First-principles data

Compound & Symmetry & System & Theory & Result & experiment \\
\hline
fluorite-type CoSi2 & Fm-3m & - & HISS & computed energy band gap 0.00 eV & - \\
Mg7BeSe8 & P3m1 & - & PET-OMat-S+D3(BJ) (machine-learned potential) & directionally averaged lattice thermal conductivity κ$_{L}$ at 300 K 8.020 W/(m K); phonon thermal conductivity κ$_{ph}$ in the plane normal to c at 300 K 7.763 W/(m K); phonon thermal conductivity along the c-axis at 300 K 8.533 W/(m K); directionally averaged lattice thermal conductivity at 300 K without isotope scattering 8.424 W/(m K) & - \\
InTe & Immm & - & PBEsol & elastic Debye temperature θ$_{D}$ 208.5 K & InTe (I4/mcm): Debye temperature 169 K (single crystal, calorimetric, T^3 term of the specific heat) \\
Ba2Cd3Ag & R-3m & - & r²SCAN & c-axis resistivity–mean free path product 17.84 10⁻¹⁶ Ω m² & - \\
intermetallic PdInSn & Cmmm & - & PET-MAD-S 1.6 (machine-learned potential) & heat of formation -0.36 eV atom⁻¹ & - \\
ordered GeS$_{1.75}$Te$_{0.25}$ & R3m & - & PET-MAD-S 1.6 (machine-learned potential) & Hill shear modulus 26.98 GPa; E$_{VRH}$ 69.56 GPa; c$_{11}$ 90.06 GPa; c$_{12}$ 32.24 GPa; c$_{13}$ 34.33 GPa; c$_{33}$ 115.8 GPa & - \\
AlGa3SbAs3 & Pm & - & HSE06 & computed energy band gap 0.89 eV & - \\
Mg4IrAuIn2 & P-6m2 & - & r²SCAN+rVV10 & density of states within about 0.2 eV of the Fermi energy 0.341 states/eV per atom & - \\
ordered Mg$_{0.8}$Zn$_{0.2}$S$_{0.4}$Te$_{0.6}$ & R3m & - & PET-MAD-S 1.6 (machine-learned potential) & lowest ω$_{opt}$(Γ) (< 0 if imaginary) 31.32 cm-1 & - \\
BaLaZn$_{2}$Ge$_{2}$ (barium lanthanum zinc germanide) & P$\bar{3}$m1 & on the lattice of BaLaZn2Si2 & PBEsol & density of states within about 0.2 eV of the Fermi energy 0.612 states/eV per atom; intraband plasma frequency ω$_{p}$ (isotropic average) 2.747 eV; ω$_{p}$ (basal plane) 3.163 eV; unscreened plasma frequency along c 1.623 eV; direction-averaged resistivity scaling figure of merit (ρ$_{0λ}$) 22.23 10⁻¹⁶ Ω m²; ab-plane ρ × λ 17.57 10⁻¹⁶ Ω m² & - \\
Sc3Tl2InSe6 & C2/m & - & LDA & volume per atom 23.8 Å³ per atom & - \\
2H-MoTe$_{2}$ & P6$_{3}$/mmc & -1% uniaxial strain along [0001] & r²SCAN+rVV10 & volume per atom 25.5 Å³ per atom & unstrained MoTe2 (P63/mmc): volume 24.96 Å³/atom (diffraction) \\
ScY$_{2}$AlO$_{6}$ (scandium yttrium aluminum oxide) & C2/m & on the lattice of ScIn2AlO6 & HSE12s & computed lowest direct band-gap energy E$_{dir}$ 6.181 eV & - \\
Cu$_{2}$ZnGeTe$_{2}$Se$_{2}$ & P1 & - & PBEsol & lowest ω$_{opt}$(Γ) (< 0 if imaginary) 56.79 cm-1 & - \\
Ta3Tl & P4/mmm & at 4.5 GPa & PBEsol & lowest ω$_{opt}$(Γ) (< 0 if imaginary) 113.2 cm-1 & - \\
Cd2HgSe3 & Cc & - & PET-OMat-S+D3(BJ) (machine-learned potential) & heat of formation -0.41 eV atom⁻¹ & - \\